First-principles data

LuMoO4 in C2/c, No. 15; DFT-HSE06; calculated lowest direct bandgap: 1.59 eV
Ac2N6Sr3U in C2/m, No. 12; DFT-HSE06; calculated lowest direct bandgap: 2.07 eV; calculated band gap including spin-orbit coupling: 1.82 eV; calculated Eg^dir (with SOC): 1.88 eV
ZnScInTe3 in Cmcm; DFT-HSE06; calculated lowest direct bandgap: 1.34 eV; calculated band gap including spin-orbit coupling: 1.00 eV; calculated Eg^dir (with SOC): 1.24 eV
C21H13ClO in P-1, No. 2; DFT-HSE06; calculated lowest direct bandgap: 2.62 eV; calculated band gap including spin-orbit coupling: 2.62 eV
NiNpS3Sr in Cmcm, No. 63; DFT-r2SCAN; calculated lowest direct bandgap: 0.12 eV; calculated band gap including spin-orbit coupling: 0.16 eV
MnUTe3 in Cmcm; DFT-HSE06; calculated lowest direct bandgap: 0.33 eV
BaO in P63/mmc; DFT-HSE06; calculated lowest direct bandgap: 3.50 eV; calculated band gap including spin-orbit coupling: 3.47 eV; vs measured: BaO (Fm-3m): band gap = 4.2 eV (single crystal); BaO (NaCl type, Fm-3m): smallest direct gap = 3.98 eV (single crystal, 2 K, direct gap at X point)
ClPoPr in P4/nmm, No. 129; DFT-HSE06 (remark: 4f levels left out); calculated lowest direct bandgap: 0.75 eV
RbNa2ScBr6 in R3; DFT-HSE06; calculated lowest direct bandgap: 4.80 eV; calculated band gap including spin-orbit coupling: 4.65 eV; calculated Eg^dir (with SOC): 4.65 eV
Br6Tl2Zr in R-3, No. 148; DFT-HSE06; calculated lowest direct bandgap: 3.61 eV; calculated band gap including spin-orbit coupling: 3.48 eV; calculated Eg^dir (with SOC): 3.54 eV
AcMgO6Pu in P312, No. 149; r2SCAN+U; calculated lowest direct bandgap: 1.95 eV; calculated band gap including spin-orbit coupling: 1.61 eV
C14H6K2O18Tb2 in P-1, No. 2; DFT-HSE06 (remark: 4f levels left out); calculated lowest direct bandgap: 4.53 eV
CaP2S6 in C2/c, No. 15; DFT-r2SCAN; calculated lowest direct bandgap: 2.43 eV
vanadium disulfide (VS2) in P-6m2, No. 187; r2SCAN+rVV10; calculated lowest direct bandgap: 0.81 eV
monoclinic sodium antimony disulfide; DFT-HSE06; calculated lowest direct bandgap: 1.59 eV; calculated band gap including spin-orbit coupling: 1.51 eV; calculated Eg^dir (with SOC): 1.51 eV; vs measured: optical gap = 1.73 eV (at room temperature, by diffuse reflectance, on a powder); NaSbS2 (alloy, Fm-3m): smallest direct gap = 2.0 eV (film, optical absorption)
AuCl5Tl in P-1, No. 2; r2SCAN+rVV10; calculated lowest direct bandgap: 1.34 eV; calculated band gap including spin-orbit coupling: 1.18 eV
C16H14N2OS in P21, No. 4; DFT-HSE06; calculated lowest direct bandgap: 2.65 eV; calculated band gap including spin-orbit coupling: 2.65 eV
Hf2N2O in P1, No. 1; DFT-HSE06; calculated lowest direct bandgap: 3.17 eV; calculated band gap including spin-orbit coupling: 3.05 eV; calculated Eg^dir (with SOC): 3.17 eV
ClHg2IS in C2/m, No. 12; DFT-HSE06; calculated lowest direct bandgap: 2.17 eV; calculated band gap including spin-orbit coupling: 2.00 eV; calculated Eg^dir (with SOC): 2.01 eV
NaScSn2F8 in P-1; DFT-HSE06; calculated lowest direct bandgap: 5.41 eV; calculated band gap including spin-orbit coupling: 5.20 eV; calculated Eg^dir (with SOC): 5.39 eV
CuRhSnTi in F-43m, No. 216; DFT-HSE06; calculated lowest direct bandgap: 1.51 eV; calculated band gap including spin-orbit coupling: 0.29 eV; calculated Eg^dir (with SOC): 1.46 eV
BiCaNO5 in Imm2, No. 44; DFT-HSE06; calculated lowest direct bandgap: 3.81 eV; calculated band gap including spin-orbit coupling: 3.44 eV; calculated Eg^dir (with SOC): 3.66 eV
ordered NaSe0.5S0.5 in P-6m2, No. 187; DFT-HSE06; calculated lowest direct bandgap: 1.77 eV; calculated band gap including spin-orbit coupling: 1.65 eV; calculated Eg^dir (with SOC): 1.65 eV
CoF6MgSn in P312, No. 149; r2SCAN+U; calculated lowest direct bandgap: 3.57 eV; calculated band gap including spin-orbit coupling: 3.56 eV